Calculated properties

FeB-type TiSi (Pnma), +4.5% shear strain between [001] and [010] by PET-OMat-S (machine-learned potential) -> E_strained − E_unstrained 7.740 meV/atom, shear component of the stress tensor 3.747 GPa
KCdBiBr₆ (P312) by HSE06 -> volumetric mass density 4.124 g/cm3, average distance from each atom to its closest neighbor 2.870 angstrom, unit-cell edge length a 7.323 angstrom, lattice constant c 7.281 angstrom, average distance from the K site to its 6 nearest neighbors 3.369 angstrom
Ba₂Mo₂PO₅ (P4/mmm) by HSE06 -> calculated VBM–CBM gap 0.00 eV
CuF₂ (Cmce), cell parameters taken from AuF₂ by LDA -> DOS near EF (about ±0.2 eV) 0.724 states/eV per atom, largest local spin magnetic moment μ_spin 0.000 μB; vs lab value: unstrained CuF2 (monoclinic distorted rutile, P21/c): ordered moment = 0.75 μB (for Cu, neutron powder diffraction)
Ti5WZn2 (I4/mmm) by r²SCAN+SOC -> E_form -0.10 eV atom⁻¹
La₆In₃PSe₂ (C2/m) by HSE06 -> volume per atom 31.4 Å³ per atom
Sr₂PtCd₃Ga₄ (P4̄m2) by r2SCAN -> volume per atom 22.7 Å³ per atom
CsBiSSe (R3m), -0.8% (0001) biaxial strain by PET-OMat-S (machine-learned potential) -> volume per atom 32.8 Å³ per atom
C40 TiSi₂, +2% (101̄0) biaxial strain by r²SCAN+D3(BJ) -> calculated VBM–CBM gap 0.00 eV; vs lab value: unstrained TiSi2 (ε): band gap = 0 eV (metallic, no gap)
Y₄Po₃Te (Pm3̄m) by HISS -> incompressibility 62 GPa
Li₂NbVSe₄ (P6̄m2) by HSE06 (remark: doubtful: it includes the strain energy of another functional's geometry) -> E_form -1.15 eV atom⁻¹
Sc₂GeO₄ (Fd3̄m), P = 4 GPa by PBEsol -> calculated minimum direct band gap 2.418 eV